Calculated properties

## Ga₄PSb₃ (R3m, No. 160), Sn_Ga (site 1 of 4), 1/16 substitution
LDA results
average DOS within approximately ±0.4 eV of the Fermi level: 0.139 states/eV per atom

## (010)-oriented Al₂AsSb surface (Amm2, No. 38), thickness t = 8.1 Å
PBEsol results
average nearest-neighbor distance ⟨d_NN⟩: 2.584 angstrom
slab thickness d between the centres of the outermost atoms: 6.281 angstrom
smallest interatomic separation: 2.456 angstrom

## Nb₃ReSe₈, W_Nb (site 3 of 3) in a sheet, 1/9 substitution
PBEsol results
average DOS within approximately ±0.4 eV of the Fermi level: 0.405 states/eV per atom
net spin magnetisation per cell: 0.000 Bohr magnetons
maximum atom-resolved spin moment: 0.000 Bohr magnetons

## (110)-oriented SrPtO₃ surface (Cmcm, No. 63), thickness t = 12.2 Å
HISS+SOC results
electron affinity (EA): 3.67 eV

## MoReS₃Se (P2/m, No. 10), freestanding sheet, thickness of 3 layers
r²SCAN+D3(BJ) results
remark: doubtful
WF: 4.69 eV

## ScTeSe₄ (C2/m, No. 12), freestanding sheet, thickness of 3 layers
LDA results
remark: doubtful: the cells may differ in a second way, such as a distortion that only some of them made, so their differences needn't come from the stated change
average DOS within approximately ±0.2 eV of the Fermi level: 0.317 states/eV per atom

## Mg8La, (110) film, about 14 Å thick ({100} on the underlying cubic axes), with In for the outermost Mg
HSE03+SOC results
theoretical energy band gap: 0.00 eV

## Pt₂Cu (P3m1, No. 156), Ag_Pt (site 1 of 4), 1/24 substitution
HSE06 results
substitutional energy: 0.63 eV

## (112̄0)-oriented wurtzite aluminum monophosphide surface (P6₃mc, No. 186), thickness t = 11.6 Å
HSE06@PBE results
theoretical minimum direct band gap: 2.642 eV
experiment: bulk AlP (zincblende, F-43m): smallest direct gap 3.62 eV (298 K)

## (112̄0)-oriented LuLaO₂ surface (R3̄m, No. 166), thickness t = 6.7 Å
SG4 results
WF: 2.70 eV

## Na2ZnSiSe4 (I-4), (100) surface, 10.0 Å film
HISS results
theoretical energy band gap: 3.64 eV

## (010)-oriented YScNi₂Zn surface (Imm2, No. 44), thickness t = 10.4 Å
SOGGA results
average DOS within approximately ±0.2 eV of the Fermi level: 0.902 states/eV per atom

## (110)-oriented Zr₈Sn surface (I4/mmm, No. 139), thickness t = 6.8 Å
r2SCAN results
surface energy: 1.73 J/m2

## Cs5F4Cl (C2/m), (110) surface, 8.1 Å film
r²SCAN+SOC results
theoretical energy band gap: 4.99 eV

## HfMoN2 (Pnma), (100) surface, 10.9 Å film
BLYP results
remark: doubtful: it includes the strain energy of another functional's geometry
surface energy: 2.51 J/m2

## CaF2-type nickel disilicide
PBEsol results
V/N: 13.1 Å3/atom
experiment: volume 13.17 Å³/atom (diffraction)